Q: What does r²SCAN give for ordered In$_{0.5}$Al$_{0.5}$P (space group I-42d)?
A: The mean atomic volume is 22.9 Å^3/atom.

Experimentally, CdIn2O4 (Fd-3m) has a volume of 13.75 Å³/atom (diffraction).
Q: What does revTPSS give for spinel cadmium indate?
A: The mean atomic volume is 14.1 Å^3/atom.

Experiment gives ThO2 (Fm-3m) a volume of 14.57 Å³/atom (diffraction).
Q: What does PBEsol give for thorianite (thorium dioxide)?
A: The mean atomic volume is 14.3 Å^3/atom.

Measurements on AgY (Pm-3m) find a volume of 23.52 Å³/atom (diffraction).
Q: What does r2SCAN+rVV10 give for AgY (space group Pm-3m)?
A: The mean atomic volume is 23.5 Å^3/atom.

In the lab, KYTe2O6 (Pnma) shows a volume of 17.39 Å³/atom (298 K, diffraction).
Task: estimate the r2SCANh result for KYTe$_{2}$O$_{6}$ (space group Pnma).
Answer: mean atomic volume 17.5 Å^3/atom

Experiment gives BiSI (Pnma) a volume of 29.62 Å³/atom (diffraction).
Q: What does OFR2 give for demicheleite-(I) (BiSI) (space group Pnma)?
A: The mean atomic volume is 30.8 Å^3/atom.

Experimentally, Lu5Si3 (P63/mcm) has a volume of 22.35 Å³/atom (diffraction).
Task: estimate the optB88-vdW result for Lu5Si3 (space group P63/mcm).
Answer: mean atomic volume 22.4 Å^3/atom

As measured, RbCl (Fm-3m) has a volume of 35.60 Å³/atom (diffraction).
Task: estimate the rev-vdW-DF2 result for rock-salt rubidium chloride.
Answer: mean atomic volume 35.4 Å^3/atom

As measured, Ba4B11O20F (Cmc21) has a volume of 12.04 Å³/atom (296 K, diffraction).
Q: What does optB88-vdW give for Ba$_{4}$B$_{11}$O$_{20}$F (space group Cmc2$_{1}$)?
A: The mean atomic volume is 12.1 Å^3/atom.

Experimentally, ReSi (P213) has a volume of 13.61 Å³/atom (diffraction).
Q: What does PET-MAD (a learned potential that was trained on r2SCAN), at its own relaxed structure and not DFT's give for rhenium monosilicide (ReSi) (space group P2$_{1}$3)?
A: The mean atomic volume is 13.6 Å^3/atom.

Measurements on Hf3N4 (I-43d) find a volume of 10.75 Å³/atom (diffraction).
Q: What does r2SCAN+D4 give for cubic hafnium(IV) nitride?
A: The mean atomic volume is 10.7 Å^3/atom.

Measurements on LaSbS2Br2 (P21/c) find a volume of 28.48 Å³/atom (diffraction).
Task: estimate the rVV10 result for LaSbS$_{2}$Br$_{2}$ (space group P2$_{1}$/c).
Answer: mean atomic volume 28.8 Å^3/atom

Task: estimate the r²SCAN result for Ta$_{5}$Ge$_{3}$ (space group I4/mcm).
Answer: mean atomic volume 16.6 Å^3/atom

Task: estimate the LAK result for CuBaTeF (space group P4/nmm).
Answer: mean atomic volume 24.1 Å^3/atom

As measured, CdSO4 (Pmn21) has a volume of 12.12 Å³/atom (diffraction).
Q: What does BEEF-vdW give for α-cadmium sulfate?
A: The mean atomic volume is 13.3 Å^3/atom.

Measurements on Cr2(SO4)3 (R-3) find a volume of 12.30 Å³/atom (diffraction).
Q: What does BEEF-vdW give for chromium(III) sulfate (Cr$_{2}$(SO$_{4}$)$_{3}$) (space group R-3)?
A: The mean atomic volume is 12.9 Å^3/atom.